Simulation summary

formula, symmetry, system, method, result, experiment
double perovskite IrMgLa2O6 (1 1 1) surface, -, -, DFT (r2SCAN), ionisation energy 4.83 eV, -
orthorhombic ZnPtU (1 0 2) surface, "Pnma, #62", -, DFT (r2SCAN), E_vac − EF 3.19 eV, -
monoclinic dibarium magnesium disilicate, -, -, DFT (r2SCAN), bulk modulus B0 82 GPa, bulk modulus 85 GPa (high-pressure synchrotron X-ray diffraction)
orthorhombic ZrRh2Si (1 3 0) surface, "Cmcm, #63", -, "RPA, on RPBE's structures", RPA adsorption energy of H -0.61 eV, -
zincblende beryllium sulphide, -, Te-on-S substitution, "the study of a defect (r2SCAN, against HSE06's band edges, with one trapped carrier's self-interaction removed)", "E_form (mid-gap Fermi level, growth conditions favoring the defect) 0.94 eV", -
cubic Rh7W, "Fm-3m, #225", -, DFT (r2SCAN), elongation ratio of the Wulff shape 1; flatness of the Wulff construction 1; largest {hkl} Wulff area fraction 56 %; average surface energy γ_avg of the Wulff particle 2.50 J m-2; 5 nm particle formation energy 0.166 eV atom⁻¹; Wadell sphericity of the Wulff polyhedron 0.95, -
monoclinic FeW15B16, "C2, #5", -, DFT (r2SCAN), bulk modulus B0 350 GPa, -
monoclinic Ba2SiTe4 (1 1 -2) surface, "P21/m, #11", -, r2SCAN+rVV10, surface energy per unit area 0.41 J m-2, -
tetragonal Fe4MnB2P (0 0 1) surface, "I4/mcm, #140", -, DFT (r2SCAN), F adsorption energy (r2SCAN) -0.644 eV, -
monoclinic Nb3ZrN6, "P21/m, #11", -, DFT (r2SCAN), shear modulus 129 GPa; elastic modulus (E) 333 GPa, -
monoclinic Pd9Ba2Sb3 (1 1 0) surface, "C2/c, #15", -, DFT (r2SCAN), surface energy per unit area 0.89 J m-2, -
orthorhombic ordered CdTe0.25Se0.75, "Pmm2, #25", -, HSE06+D3, ΔEf -0.63 eV atom⁻¹, -